First-principles data

PET-MAD-S 1.6 (machine-learned potential) predicts that trigonal Cs<sub>2</sub>ZrWCl<sub>6</sub> in P-3m1, no. 164 has an atomic volume of 27.4 Å^3/atom. GFN1-xTB (tight binding) gives trigonal ordered Sn<sub>0.125</sub>Si<sub>0.375</sub>Ge<sub>0.5</sub> in P3m1, no. 156 an atomic volume of 24.3 Å^3/atom. MACE-MPA-0 (machine-learned potential) predicts that Ba2SmCu3O7 in Pmmm has an atomic volume of 14.0 Å^3/atom. In the lab, it shows a volume of 13.57 Å³/atom (diffraction). PET-OMAD-S (machine-learned potential) gives monoclinic ordered InP<sub>0.6</sub>As<sub>0.4</sub> in Cm, no. 8 an atomic volume of 26.5 Å^3/atom. RPBE gives rhombohedral MgZn<sub>3</sub>HfO<sub>6</sub> in R3m, no. 160 an atomic volume of 12.6 Å^3/atom. PET-OMAD-S (machine-learned potential) gives monoclinic ordered PdGe<sub>0.4</sub>Si<sub>0.6</sub> in C2/m, no. 12 (at 4 GPa) an atomic volume of 15.0 Å^3/atom. GGA-PBEsol gives zinc-blende boron monophosphide in F-43m, no. 216 an atomic volume of 11.6 Å^3/atom. Experimentally, it has a volume of 11.68 Å³/atom (diffraction). PET-OMat-S (machine-learned potential) predicts that brannerite-type manganese(II) metavanadate has an atomic volume of 11.8 Å^3/atom. As measured, it has a volume of 11.39 Å³/atom (diffraction). PET-OMat-S (machine-learned potential) predicts that rhombohedral Sc<sub>2</sub>InGaO<sub>6</sub> in R3, no. 146 (-2.25% biaxial strain in the (0001) plane) has an atomic volume of 11.5 Å^3/atom. GGA-PBE gives orthorhombic NbZrTi<sub>2</sub>O<sub>8</sub> in Imm2, no. 44 an atomic volume of 11.6 Å^3/atom. WC gives tetragonal AuCu<sub>3</sub>As<sub>2</sub> in P-4m2, no. 115 an atomic volume of 15.3 Å^3/atom. PBE+D3(BJ) gives hexagonal ordered MoS<sub>1.5</sub>Se<sub>0.5</sub> in P-6m2, no. 187 an atomic volume of 17.9 Å^3/atom.